Computed values

[rev-vdW-DF2] CrFeBr6 (R3) (remark: not the ground state): energy of formation = -0.84 eV/atom
[MACE-MPA-0+D3(BJ) (machine-learned potential)] ZrS3 (P21/m): energy of formation = -1.36 eV/atom; vs measured: formation enthalpy = -619.8 kJ/mol (powder, assessed value from Chemical Thermodynamics of Zirconium)
[r2SCAN] Li2BaMgAs2O8 (P-3) (remark: doubtful: it includes the strain energy of another functional's geometry): energy of formation = -2.30 eV/atom
[PBE+D3(BJ)] ordered W0.5Mo0.5Se1.5Te0.5 (Pmn2_1): energy of formation = -0.50 eV/atom
[PET-MAD-S 1.6 (machine-learned potential)] Al2Ga2As3Sb (Pmm2): energy of formation = -0.44 eV/atom
[PBE+D3(BJ)] Bi2InSbTeSe5 (Cm): energy of formation = -0.35 eV/atom
[r2SCAN+rVV10] TaVNbTe6 (Cm) (remark: doubtful: it includes the strain energy of another functional's geometry): energy of formation = -0.44 eV/atom
[optB88-vdW] ordered HfSe1.25Te0.75 (Cm) (remark: doubtful: it includes the strain energy of another functional's geometry): energy of formation = -1.25 eV/atom
[r2SCAN] phenacite-type Ge3N4: energy of formation = -0.16 eV/atom; vs measured: Ge3N4 (phase not stated): formation enthalpy = -61.9 kJ/mol (298 K)
[LDA] potarite (PdHg): energy of formation = -0.27 eV/atom; vs measured: formation enthalpy = -11.3 kcal/mol
[MACE-MPA-0 (machine-learned potential)] Al4AsPSb2 (Cm): energy of formation = -0.32 eV/atom
[PBE] PbSiC2 (P3m1): energy of formation = 0.84 eV/atom
[PET-MAD-S 1.6 (machine-learned potential)] In4AsN3 (P-43m): energy of formation = -0.01 eV/atom
[rSCAN] CdIn2Se3S (P1) (remark: doubtful: it includes the strain energy of another functional's geometry): energy of formation = -0.73 eV/atom
[PBEsol] Al6Te2SSe3, sheet: energy of formation = -0.56 eV/atom
[PBEsol] ordered Mg0.5Cd0.5Se (P3m1) (remark: doubtful: it includes the strain energy of another functional's geometry): energy of formation = -0.88 eV/atom
[PBE] ordered AlP0.6As0.4 (R3m) (remark: doubtful: it includes the strain energy of another functional's geometry): energy of formation = -0.59 eV/atom
[MACE-MPA-0 (machine-learned potential)] LaYO3 (P3m1): energy of formation = -3.60 eV/atom
[r2SCAN] ordered Ba0.25Sr0.25Ca0.5NbO3 (I4mm) (remark: doubtful: it includes the strain energy of another functional's geometry): energy of formation = -3.08 eV/atom
[PBE] Hf2ZrCN2 (Imm2): energy of formation = -1.55 eV/atom
[PBEsol] ScAlO3 (R32): energy of formation = -3.45 eV/atom
[LAK] BaSnPCl (R3m), sheet, 1 layer (remark: doubtful: it includes the strain energy of another functional's geometry): energy of formation = -1.27 eV/atom
[MACE-MPA-0 (machine-learned potential)] CrMoAs2I2, sheet (remark: doubtful: the cells may differ in a second way, such as a distortion that only some of them made, so their differences needn't come from the stated change): energy of formation = -0.02 eV/atom
[revPBE] TiS3 (P2_1/m), nanosheet, thickness 1 layer (remark: doubtful: it includes the strain energy of another functional's geometry): energy of formation = -0.93 eV/atom